According to r2SCAN, GdScPd in P-62m has an atomic volume of 23.4 Å3/atom. At the r²SCAN+rVV10 level, trigonal Pd3NaH2 in P-3m1 shows a mass per unit volume of 7.96 g/cm³, a formation energy with respect to competing phases of 95 meV/atom, a cohesive energy of 3.29 eV per atom and a D(EF) of 0.37 per eV per atom. At the r2SCAN level, tetragonal potassium antimony hexafluoride in P42/mcm shows a self-trapping energy of the hole polaron of 1.88 eV and a position of the hole polaron level relative to the valence band edge of 4.75 eV. At the PBE segregation energy in McLean's isotherm level, Cu(0.072% B) alloy with 200 nm grains separated by Σ5(100) twist boundaries shows a solute retained in the grain interiors of 0.036 at%. At the r²SCAN+rVV10 level, the (10-12) face of hexagonal CuCaAs in P63/mmc shows a specific surface energy of 1.09 J/m2. At the r2SCAN level, orthorhombic Re2SiB in Cmcm shows an atomic volume of 11.7 Å3/atom. At the G0W0 from r²SCAN (with r²SCAN's spin-orbit coupling added) level, hexagonal PbAs2O6 in P63/mcm shows a theoretical direct bandgap Eg,dir (G0W0 with SOC) of 5.01 eV and a lowest direct bandgap relative to the fundamental bandgap (one-shot GW with spin-orbit interaction) of 0.37 eV. At the r2SCAN level, rhombohedral EuSiF6 in R-3m shows an atomic volume of 11.7 Å3/atom. According to HSE06, rhombohedral Ce2BaNa2As4 in R-3m has a theoretical direct band gap of 1.45 eV. At the Tsu-Esaki tunnelling with the PBEsol/HSE06 barrier and PBEsol band mass level, TiN/HfO2/SiO2 (t_HfO2 = 2.8 nm, t_SiO2 = 0.4 nm, 1 Sc at cap plane, 3 N at O plane, 4 Re at contact plane) shows a log10 of the gate leakage J_leak of -7.48 A/cm². According to r2SCAN, cubic Cd2HgPd in Fm-3m has an atomic volume of 18.9 Å3/atom. According to r²SCAN+rVV10, rhombohedral BiSr2I in R-3m has an atomic volume of 40.3 Å3/atom. At the r2SCAN level, monoclinic ScBaKGe2O7 in Cc shows a formation energy from the elements of -2.58 eV per atom. At the r2SCAN level, orthorhombic IrZrGe in Pnma shows an atomic volume of 16.8 Å3/atom. According to r²SCAN+U, scaled to measurement, rhombohedral MgBa2B6O12 in R-3 has a Mn²⁺ emission energy (r2SCAN+U) of 1.97 eV. According to vdW-DF-cx, antifluorite dipotassium hexachloroplatinate has an atomic volume of 25.7 Å3/atom. Experimentally, K2PtCl6 (Fm-3m) has a volume of 25.69 Å³/atom (293 K, diffraction). At the r²SCAN+rVV10 level, triclinic Tl8Si3Te3Se7 in P-1 shows a formation energy from the elements of -0.42 eV per atom. According to r2SCAN, tetragonal Pd2LaSi2 in I4/mmm has an atomic volume of 18.3 Å3/atom. According to PBE, Ba2Ru in P-3m1 has an atomic volume of 41.6 Å3/atom. According to r2SCAN, rock-salt thorium nitride in Fm-3m has a mean specific surface energy of the Wulff polyhedron of 1.35 J/m2, a largest {hkl} Wulff area fraction of 60 %, a Wulff shape flatness of 1, an elongation of the Wulff shape of 1 and a formation energy E_f of 5 nm NPs of -1.533 eV per atom. According to r²SCAN+rVV10, cubic thorium monotelluride in Fm-3m has a net magnetization of 0.00 μB/atom. At the PBE level, the (331) face of fluorite-type dibismuth tetroxide (remark: perhaps lowered by a distortion) shows a specific surface energy of 0.29 J/m2. At the r²SCAN+rVV10 level, the (0001) face of hexagonal SnPbAu in P63mc shows a specific surface energy of 0.37 J/m2. According to r2SCAN, cubic TaIrBa2O6 in Fm-3m has a shear modulus μ of 97 GPa and an elastic modulus of 247 GPa. At the r²SCAN+rVV10 level, rhombohedral yttrium monoaluminate in R-3c shows a formation energy from the elements of -3.69 eV per atom. In the lab, YAlO3 (perovskite, Pnma) shows a formation enthalpy of -1813.4 kJ/mol, or -3.7589 eV/atom (298 K). At the VASP (r²SCAN) with the Fermi model level, 20 nm of Si with 4×10²⁰ cm⁻³ As on 4×10¹⁸ cm⁻³ B, after 0.001 s at 1200 °C shows a sheet resistance of 353 Ω/sq and a surface concentration of electrically active dopant of 16.5 10¹⁹ cm⁻³. According to r2SCAN, the (0001) face of hexagonal Hf3TlS6 in P-62m has a work function of 5.06 eV. At the r2SCAN level, tetragonal TiHfCa2Sb2 in P-4m2 shows an atomic volume of 25.4 Å3/atom. At the VASP (PBEsol with hybrid band edges) level, Si, doped with 10^18.8 cm⁻³ Ga, grown at 850 °C with 10^−2.5 bar of hydrogen shows a log10 of the p-type carrier density in 1/cm³ of 18.71, an acceptor depth of 0.0431 eV, a decimal logarithm of the compensation charge density in cm⁻³ of 12.6, a decimal logarithm of the solubility in atoms per cubic centimetre of 19.35 and a dopant chemical potential relative to saturation of -0.230 eV. At the optB86b-vdW level, monoclinic ordered ZrI0.25Cl0.75 in Pm shows an atomic volume of 24.5 Å3/atom. At the r2SCAN level, the (010) surface of LuTi2Si in Cmcm shows a specific surface energy of 1.01 J/m2. At the HSE06 level, Y2O2Te in I4/mmm shows a theoretical direct band gap of 3.04 eV, a mass per unit volume of 5.88 g/cm³ and a formation energy with respect to competing phases of -102 meV/atom.